formula	symmetry	functional	atomic volume [Å3/atom]	experiment
Hf4Sn2SiGeO16	P-4m2, #115	MACE-MPA-0 (machine-learned potential)	12.5	-
CdRh2O4	Fd-3m	LDA	11.7	-
SnSi2	Cm, #8	PET-MAD-S 1.6 (machine-learned potential)	24.7	-
niobium arsenide	I41md, #109	PBEsol	17.1	volume 17.39 Å³/atom (diffraction)
Mg2TiSiO6	R3, #146	PBE	9.8	-
Pt2Pd3	Immm, #71	PBE	15.4	-
Sc3AlInN5	Cmcm	r2SCAN	11.2	-
tin(IV) sulfide	Pa-3, #205	optB88-vdW	22.4	-
Sr4ZrTi3O12	Im-3m, #229	rigid-ion Morse (force field)	12.6	-
Fe2CoPt	Cmcm, #63	PBEsol	12.2	-
BaSrPt2Sb6	Amm2, #38	MACE-MPA-0 (machine-learned potential)	28.3	-
NiAs-type manganese antimonide	P63/mmc, #194	PBE	20.3	volume 21.26 Å³/atom (diffraction)
Ru2Sb2TeS	P21, #4	PET-MAD-S 1.6 (machine-learned potential)	20.5	-
ZrTa3C4	P21/m, #11	MACE-MPA-0 (machine-learned potential)	11.6	-
In2Ga2Se3Te	Pm, #6	PET-MAD-S 1.6+D3(BJ) (machine-learned potential)	28.3	-
VGe2As	R3m, #160	rev-vdW-DF2	18.7	-
SiSn	P63mc, #186	SevenNet-l3i5 (machine-learned potential)	28.2	-
In2GaAlN4	Pm	PET-OMAD-S (machine-learned potential)	13.0	-
Zr3TaSe8	P2/m	PBE+D3(BJ)	23.2	-
BiSb3Se4Te2	Pm, #6	PBE+D3(BJ)	28.5	-
Rb2MnHgF6	Fm-3m, #225	PBEsol	19.2	-
Cu2HgZn	Pmmm	PBEsol	14.0	-
Ba2AgSb	Fm-3m	PET-OMAD-S (machine-learned potential)	34.4	-
HfSn2SiO8	P-1	MACE-MPA-0 (machine-learned potential)	10.4	-